crystal & space group & system & theory & volume [Å³/atom] & lab value \\
\hline
awaruite (FeNi$_3$) & - & - & DFT-r2SCAN & 10.8 & volume 11.14 Å³/atom (diffraction) \\
CdHgSeTe & Pmm2 & -3% biaxial strain in the (001) plane & PBEsol+SOC & 30.8 & - \\
Sc3InAl2N6 & P4mm & -0.8% biaxial strain in the (001) plane & PET-MAD-S 1.6 (machine-learned potential) & 10.5 & - \\
Na$_2$MoO$_4$ & Fd$\bar{3}$m, no. 227 & -1.5% isotropic strain within the (111) plane & DFT-PBE & 13.7 & unstrained Na2MoO4 (Fd-3m): volume 13.50 Å³/atom (298 K, diffraction) \\
Cd2TeSe & P-4m2 & - & DFT-r2SCAN & 31.9 & - \\
GaAlSb$_2$ & P$\bar{4}$m2, no. 115 & - & DFT-r2SCAN & 29.2 & - \\
Ta$_2$W$_2$CN & P2/m, no. 10 & under uniaxial strain of -1.5% in the [100] direction & DFT-PBEsol & 12.7 & - \\
Mo$_3$WS$_8$ & Pmm2, no. 25 & - & vdW-DF-C09 & 17.3 & - \\
hexagonal YAlO3 & P63/mmc & -2.4% uniaxial strain along [1-100] & DFT-r2SCAN & 11.6 & unstrained YAlO3 (P63/mmc): volume 12.34 Å³/atom (diffraction) \\
β-MgCl$_2$ & - & - & rev-vdW-DF2 & 22.1 & volume 22.68 Å³/atom (diffraction) \\
AlB2-type NbB$_2$ & - & under 2.5 GPa pressure & SevenNet-0 (machine-learned potential) & 9.3 & - \\
KLaTi$_2$O$_6$ & Amm2, no. 38 & +2% isotropic strain within the (001) plane & DFT-PBEsol & 12.1 & - \\
CrMnO$_4$ & Cmmm, no. 65 & - & DFT-PBE & 9.5 & CrMnO4 (Cmcm): volume 12.84 Å³/atom (298 K, diffraction) \\
InBP2 & P-4m2 & +2% biaxial strain in the (001) plane & PBE+D4 & 18.0 & - \\
Sc$_2$V$_2$PtCu & P4/mmm, no. 123 & - & DFT-PBEsol & 16.0 & - \\
Tl$_2$Al$_2$SSe$_3$ & P3m1, no. 156 & under uniaxial strain of -1.6% in the [1$\bar{1}$00] direction & PBE+D3(BJ) & 26.0 & - \\